Computed values

At the DFT-HSE06 level, ZnZr3C (Pm-3m) shows a volume of 18 Å³ per atom.
According to DFT-r2SCAN, Ag2LiPd3Sc6 (Immm) has a mean nearest-neighbour (NN) distance of lithium for a coordination number of 8 of 2.896 angstrom.
According to PBEsol+D3, Be2Zn2TeSe3 (C2) has a hole effective mass (harmonic mean over directions) of 0.288 m₀.
At the BEEF-vdW level, NbRu5 (Cmmm) shows a density of states N(E) averaged over approximately EF ± 0.4 eV of 1.119 states/eV per atom.
According to SevenNet-0 (machine-learned potential), Ga2ZnBaSi (I-4m2) has an E_f of -0.3 eV atom⁻¹.
According to HSE12, Cu2CaO3 (Cmmm) has a density of states N(E) averaged over approximately EF ± 0.2 eV of 0.209 states/eV per atom.
At the r²SCAN+rVV10 level, SnCdAg2Se2S2 (Pm) shows an E_f of -0.4 eV atom⁻¹.
According to DFT-HSE06, Al2Ga2P3Sb (R3m) (+6.75% shear strain between [0001] and [1-100]) has a calculated bandgap of 0.8 eV.
At the r²SCAN+D4 level, ZnK4Sb2 (R-3m) (+2% biaxial strain in the (10-10) plane) shows a calculated smallest direct gap of 1.252 eV.
According to PET-MAD-S 1.6 (machine-learned potential), Hg6SSeTe4 (P3m1) (remark: without LO-TO splitting) has a top zone-centre optical mode of 239 cm^-1.
According to vdW-DF3-opt1, Cs4Au4Se2TeS (Imm2) has an E_f of -0.8 eV atom⁻¹.
According to DFT-PBEsol, La4Mg6CaBa (I4/mmm) has a volume of 31 Å³ per atom.
According to SevenNet-l3i5+D3(BJ) (machine-learned potential), NaAcSbH (P-6m2) (+2% uniaxial strain along [0001]) has a stress along the uniaxial loading direction (positive for tension) of 1.637 GPa.
At the MS0 level, Au5Cr (Pmmm) shows a volume of 16 Å³ per atom.
According to rVV10, LiH2I (Pmmn) (remark: without LO-TO splitting) has a top zone-centre optical mode of 4315 cm^-1.
At the DFT-r2SCAN level, HfLaAs2 (R-3m) shows an ab-plane electron-phonon resistivity at 300 K of 21.76 uOhm cm, a phonon contribution to the c-axis resistivity at 300 K of 23.14 uOhm cm, an e-ph coupling constant of 0.321 and an electron mean free path at 300 K of 7.918 nm.
At the LAK level, ScLiSSe (R3m) shows an E_f of -1.9 eV atom⁻¹.
According to DFT-r2SCAN, Ta3TiSi2 (Fmm2) (+0.5% biaxial strain in the (001) plane) has a density of states N(E) averaged over approximately EF ± 0.2 eV of 0.570 states/eV per atom, an energy difference ΔE with respect to the unstrained lattice of 1.076 meV atom⁻¹ and a direction-averaged in-plane stress σip (positive for tension) of 2.106 GPa.
According to r²SCAN+rVV10, SnZr2Se3Te3 (Cm) has an E_f of -0.9 eV atom⁻¹.
At the DFT-r2SCAN level, SnNiAu (P4/nmm) shows a ρ(300 K) of 16 uOhm cm.
According to rSCAN, AlNaSi (P-6m2) has a volume of 24 Å³ per atom. When AlNaSi (P4/nmm) is measured, the volume is 21.03 Å³/atom (diffraction).
According to HLE17, Al3PtWTi (Amm2) (-3% uniaxial strain along [010], other dimensions held) has a density of states N(E) averaged over approximately EF ± 0.2 eV of 0.357 states/eV per atom.
At the EAM (force field) level, PtPd5 (P4/mmm) shows a volume of 15 Å³ per atom.
According to DFT-HSE06, InScLiCa (F-43m) (remark: without LO-TO splitting) has a top zone-centre optical mode of 278 cm^-1.